Simulation summary

With r2SCAN, we obtain for boron at the zinc position in Cd2HgZnTe4 [Amm2] (1 out of 4) a calculated maximum bandgap in the neighbourhood of the Fermi energy of 0.513 eV and a calculated electronic gap between occupied and empty levels of 0.000 eV.
Measurements on AgGaTe2 (I-42d) find a band gap of 1.32 eV (chalcopyrite, 300 K). Calculations on AgGaTe2 [I-42d] with HSE06 yield a calculated maximum bandgap in the neighbourhood of the Fermi energy of 1.186 eV and a calculated electronic gap between occupied and empty levels of 1.186 eV.
As measured, undoped Li2O (Fm-3m) has a band gap of 8.0 eV. Calculations on cadmium at the lithium position in antifluorite Li2O (6.25% Cd substitution) with PBEsol (remark: doubtful: the moment doesn't fit the electron count, so bands are partly filled on this k-mesh) yield a calculated maximum bandgap in the neighbourhood of the Fermi energy of 2.964 eV and a calculated electronic gap between occupied and empty levels of 0.000 eV.
With r2SCAN, we obtain for Mg6ZnO7 [I4/mmm] a calculated maximum bandgap in the neighbourhood of the Fermi energy of 3.598 eV and a calculated electronic gap between occupied and empty levels of 3.598 eV.
Calculations on a neutral Te vacancy in Mg2Cd2S3Te [R3m] (32-atom cell) with r2SCAN yield a calculated maximum bandgap in the neighbourhood of the Fermi energy of 0.718 eV and a calculated electronic gap between occupied and empty levels of 0.718 eV.
With r2SCAN+SOC, we obtain for Os substituting for Ir in TaIrSi [F-43m] (1 in 16) a calculated maximum bandgap in the neighbourhood of the Fermi energy of 0.816 eV and a calculated electronic gap between occupied and empty levels of 0.000 eV.
With HISS, we obtain for selenium at the chlorine position in Rb3LaCl6 [R-3] (1 out of 18) a calculated maximum bandgap in the neighbourhood of the Fermi energy of 2.560 eV, a calculated electronic gap between occupied and empty levels of 2.389 eV, a total spin moment per cell of 1 Bohr magnetons and a maximum local spin moment of 0.760 Bohr magnetons.
With SCAN0, we obtain for InGa7AsP7 [Pm] (far pair) a calculated maximum bandgap in the neighbourhood of the Fermi energy of 2.797 eV and a calculated electronic gap between occupied and empty levels of 2.797 eV.